Crystal  Symmetry  System  Method  Remark  Result  observed
Si3Sr5  I4/mcm  (001) slab  r2SCAN meta-GGA  -  surface energy σ 0.76 J/m^2  -
Be2MgS3  Cc  Cu_{Mg} defect  the study of a defect (r2SCAN, against HSE06's band edges)  -  E_form (mid-gap Fermi level, growth conditions favoring the defect) -0.08 eV  -
Ca2PN3  Cmce  -  r2SCAN+U ΔSCF, scaled to measurement  -  estimated energy of the first Ce³⁺ 4f–5d absorption band 2.39 eV  -
InAl3N4  Cm  (10-1) surface  r2SCAN meta-GGA  -  surface energy σ 1.95 J/m^2  -
Ca3CoO6Rh  C2/c  -  r2SCAN+U  -  bulk modulus 127 GPa  -
Li2ZnF4  P4122  -  r2SCAN meta-GGA  -  bulk modulus 67 GPa  -
magnesium tetraphosphide (MgP4)  P21/c  -  r2SCAN meta-GGA  -  mass density 2.49 g/cm³; ΔE vs. competing phases -111 meV per atom; E_coh 3.45 eV/atom  density = 2.56 g/cm³ (CdP4 type, powder, directly measured density)
Magnéli phase trivanadium pentoxide  P2/c  (10-1) slab  r2SCAN+U  -  surface energy σ 1.39 J/m^2  -
NbO5W  P-1  -  r2SCAN meta-GGA  -  formation energy -2.48 eV/atom  -
AlC3Ti4  P63/mmc  -  DFT (PBEsol)  -  modulus of rigidity (G) 147 GPa; Young's modulus of elasticity 347 GPa  -
Zn2TeS  Cm  neutral S vacancy, S-rich  r2SCAN+rVV10  -  ΔEf 3.82 eV  -
AsCrO3ScSr2  P4/nmm  -  r2SCAN meta-GGA  -  maximum on-site magnetic moment 3.11 μ_B; μ_0M_s 0.00 T; absolute value of the spin polarization at EF 0.00 %; energy advantage of parallel spin alignment over the best alternative arrangement -198 meV per magnetic atom  -
norsethite barium magnesium carbonate  R-3c  -  r2SCAN+U, scaled to measurement  -  Mn²⁺ emission energy (r2SCAN+U) 1.90 eV  -
C4CaCr4  I4/m  (120) slab  r2SCAN meta-GGA  -  surface energy σ 1.83 J/m^2  -
Ag5Ga2  C2/c  (31-2) slab  r2SCAN meta-GGA  -  surface energy σ 0.78 J/m^2  -
Al6O11Sr2  Pnnm  -  HSE06 hybrid DFT  -  calculated Eg 5.93 eV  -
Ag2GeHgS2Te2  C2  -  r2SCAN+rVV10  -  formation energy E_f of the most favorable swap defect between two different elements 0.17 eV  -
Li4Mn3O7  P-1  -  r2SCAN+U  -  modulus of rigidity (G) 71 GPa; Young's modulus of elasticity 176 GPa  -
AgCu4Nd  F-43m  -  r2SCAN meta-GGA  -  mass density 9.08 g/cm³; ΔE vs. competing phases -13 meV per atom; DOS at EF 0.42 per eV per atom  -
Ba4HfTi3O12  R3m  no spin  HSE06 hybrid DFT  -  volume per atom 13.3 Å^3/atom  -
BK3P2  C2/c  (110) slab  r2SCAN meta-GGA  -  surface energy σ 0.27 J/m^2  -
rock-salt manganese(II) oxide  -  -  HSE06 hybrid DFT  -  volume per atom 10.8 Å^3/atom  volume = 10.97 Å³/atom (diffraction)
GaTi3N2  P63/mmc  (10-10) surface  r2SCAN meta-GGA  -  energy of fluorine adsorption with the regularized-restored SCAN (r²SCAN) functional -2.044 eV  -
Cu2Al2Se3S  C2  -  r2SCAN+rVV10  -  mass density 4.55 g/cm³; ΔE vs. competing phases 4 meV per atom; E_coh 4.16 eV/atom  -
AlCeCo  C2/m  (001) slab, treated as non-magnetic  r2SCAN meta-GGA  -  surface energy σ 1.30 J/m^2  -
Aurivillius-phase lead bismuth niobate  Cmc21  -  HSE06 (on a learned potential's structures, which DFT didn't relax again where its forces were small, with any size correction from that potential's own relaxations, and in HSE06's lattice)  here with no correction for the supercell's size  HSE06 migration energy for vacancy-mediated O diffusion along the most favorable pathway 0.57 eV  -
La5PSe4  I4/mmm  -  r2SCAN+rVV10  -  volume per atom 28.0 Å^3/atom  -
Mo4NNi2  Fd-3m  (111) slab, treated as non-magnetic  r2SCAN meta-GGA  -  surface energy σ 2.54 J/m^2  -
HoGa2  P6/mmm  -  r2SCAN meta-GGA  4f moments left out  magnetic moment per atom 0.00 μB/atom  -
orthorhombic ruthenium sesquisilicide  -  Al_{i} defect  a hydrogen-like model (on r2SCAN's band mass)  a hydrogen-like estimate  position of the defect's donor level below E_CBM 0.00 eV; distance of the deepest charge transition level from the closer band edge 0.04 eV  -
Al15MoO48Y16  P-1  -  r2SCAN0  the magnetic order is undecided  maximum on-site magnetic moment 1.57 μ_B; μ_0M_s 0.04 T  -
GePtSb  Pbca  -  the study of doping limits (r2SCAN, against HSE06's band edges)  -  n-type doping limit (E_CBM − EF) -0.15 eV; p-type pinning level E_pin − E_VBM -0.61 eV  -